| crystal | space group | case | method | remark | result | measured |
|---|---|---|---|---|---|---|
| trigonal Hf2SnVSe8 | P3m1, #156 | - | r²SCAN+rVV10 | - | DOS within ~0.4 eV of E_F 0.242 states/eV per atom; electron spin polarization in an energy window around E_F 67.45 %; maximum spin magnetic moment on a single atom 1.569 μB | - |
| tetragonal FeNi3Al4 | P4/mmm, #123 | +2.4% biaxial strain in (100), no Poisson relaxation | EAM (force field) | - | lowest q = 0 optical phonon frequency ν_opt (minus sign if imaginary) 68.82 1/cm | - |
| cubic InSnAs | F-43m, #216 | - | HSE06 | doubtful: the cell is unstable against strain in DFT | elastic stiffness c11 39.99 GPa; elastic stiffness c12 43.72 GPa; elastic stiffness c44 -25.44 GPa | - |
| cinnabar (mercury sulfide) | - | +3% (0001) biaxial strain | PET-OMAD-S+D3(BJ) (machine-learned potential) | - | V/N 22.2 Å³ per atom | unstrained HgS (P3221): volume = 23.55 Å³/atom (diffraction) |
| monoclinic Sn6Se2Te3S | C2, #5 | - | LDA | doubtful: it includes the strain energy of another functional's geometry | formation energy -0.32 eV/atom | - |
| orthorhombic antimony selenide | Pnma, #62 | -2% (100) biaxial strain | HSE06+D3 | - | V/N 27.2 Å³ per atom | unstrained Sb2Se3 (Pnma): volume = 26.92 Å³/atom (diffraction) |
| tetragonal BaSrLa4Mg2O10 | I422, #97 | - | r2SCAN | doubtful | orientationally averaged effective hole mass (harmonic average) 1.084 mₑ | - |
| hexagonal K3Sb (potassium antimonide) | P63/mmc, #194 | - | DD-RSH-CAM | - | calculated band gap 1.05 eV | band gap = 1.1 eV (α) |